Simulation summary

Task: estimate the HSE03 result for B1 ZnO (+1.8% shear, axes [110] and [001]).
Answer: calculated band-gap energy 2.39 eV
In experiments on unstrained ZnO (phase not stated), the band gap is 3.37 eV (direct, bulk, approximate).

Q: What does vdW-DF3-opt2 give for Cd4ZnTe5 (space group Imm2)?
A: The calculated band-gap energy is 0.57 eV.
Experimentally, Cd0.8Zn0.2Te (alloy, F-43m) has an optical gap of 1.57 eV (300 K, transmission cut-on energy, optical transmission).

Task: estimate the mBEEF result for PbSi4C (space group Imm2) (under uniaxial strain of -3.6% in the [010] direction, other dimensions fixed).
Answer: calculated band-gap energy 0.00 eV

Task: estimate the r²SCAN+D3(BJ) result for RbKNaTiOF5 (space group Imm2).
Answer: calculated band-gap energy 4.55 eV

Task: estimate the DFT (LDA) result for Sc2Ru4BCSi2 (space group Amm2).
Answer: calculated band-gap energy 0.00 eV

Q: What does DFT-r2SCAN give for CsRbLiInH6 (space group P3m1) (+1.6% biaxial strain in the (0001) plane, other dimensions held)?
A: The calculated band-gap energy is 2.05 eV.

Task: estimate the DD-PBE0 result for ordered Mg0.25Cd0.75S (space group P-43m) (under biaxial strain of -2.4% in the (001) plane).
Answer: calculated band-gap energy 2.95 eV

Q: What does DFT-HSE06 give for Mg2AlSi (space group Amm2) (with the lattice vectors of Mg2GaSi)?
A: The calculated band-gap energy is 0.00 eV.

Q: What does mBJ give for rhombohedral As2Te3 (ε_[0001] = -4.5%, uniaxial) (remark: doubtful: the gap is so narrow that the bands may be crossed or inverted)?
A: The calculated band-gap energy is 0.12 eV.
Experimentally, unstrained As2Te3 (amorphous) has an optical gap of 0.83 eV (300 K, liquid quenched).

Task: estimate the AM05 result for Mn2AlSi (space group P4/mmm).
Answer: calculated band-gap energy 0.00 eV

Task: estimate the DD-RSH-CAM result for SrZnO2 (space group R-3m).
Answer: calculated band-gap energy 5.56 eV
As measured, SrZnO2 (Pnma) has a band gap of 3.95 eV (nanostructure, optical absorption edge).

Q: What does GW (G0W0 from HSE06) give for KB3S5 (space group P1) (ε_[010] = -2.4%, uniaxial)?
A: The calculated band-gap energy is 4.60 eV.